Task: estimate the GGA-PBEsol result for HfAu4 (space group I4/m).
Answer: average volume per atom 17.4 Å^3/atom

In experiments on ZnAl2O4 (Fd-3m), the volume is 9.44 Å³/atom (diffraction).
Task: estimate the HSE result for ZnAl2O4 spinel.
Answer: average volume per atom 9.5 Å^3/atom

Task: estimate the SevenNet-0 (machine-learned potential) result for Zr2Ti4FeAs2 (space group Amm2, #38).
Answer: average volume per atom 17.2 Å^3/atom

Q: What does r²SCAN give for Cs2H4AsPO8 (space group C2, #5)?
A: The average volume per atom is 15.3 Å^3/atom.

Task: estimate the SevenNet-l3i5 (machine-learned potential) result for NbMn8Co3 (space group P3m1, #156).
Answer: average volume per atom 11.7 Å^3/atom

Q: What does SevenNet-0 (machine-learned potential) give for NaRhAs (space group P213)?
A: The average volume per atom is 22.0 Å^3/atom.

Task: estimate the SG4 result for Ti4VIn3 (space group I4/mmm) (+1% uniaxial strain along [100]).
Answer: average volume per atom 17.6 Å^3/atom

Q: What does r²SCAN give for Ruddlesden-Popper Sr2MoO4 (uniaxial strain ∥ [001]: +2%)?
A: The average volume per atom is 14.2 Å^3/atom.